With PBEsol, we obtain for 2H-silicon carbide (P6$_3$mc, no. 186) (-0.75% biaxial strain in the (0001) plane) a calculated minimum direct energy gap of 3.938 eV. In experiments on unstrained SiC (3C, F-43m), the smallest direct gap is 6.0 eV (298 K). Calculations on GaAl2P3 (P3m1) with PBE yield a calculated minimum direct energy gap of 2.113 eV. Calculations on YAl$_5$N$_6$ (R32, no. 155) (on the lattice of ScAl5N6) with PBE0 yield a calculated minimum direct energy gap of 4.514 eV. Calculations on α-aluminum sulfide (P6$_1$, no. 169) with PBEsol yield a calculated minimum direct energy gap of 3.170 eV. Experiment gives Al2S3 (P61) a band gap of 4.1 eV (α, 300 K). With LDA (VWN), we obtain for 1T-HfSe2 (P-3m1) a calculated minimum direct energy gap of 1.255 eV. Experiment gives HfSe2 (P-3m1) a smallest direct gap of 2.02 eV (1T, reflectivity). Calculations on Al$_3$PAsSb (Cm, no. 8) (+3% biaxial strain in the (001) plane) with PBE0 yield a calculated minimum direct energy gap of 2.297 eV. Calculations on ordered Hf$_{0.4}$Zr$_{0.6}$O$_2$ (R$\bar{3}$m, no. 166) (at 2 GPa) with PBE yield a calculated minimum direct energy gap of 3.763 eV. Calculations on Ga$_3$Al$_3$P$_4$As$_2$ (Pmm2, no. 25) (-1% uniaxial strain along [010]) with HSE06@PBE yield a calculated minimum direct energy gap of 2.239 eV.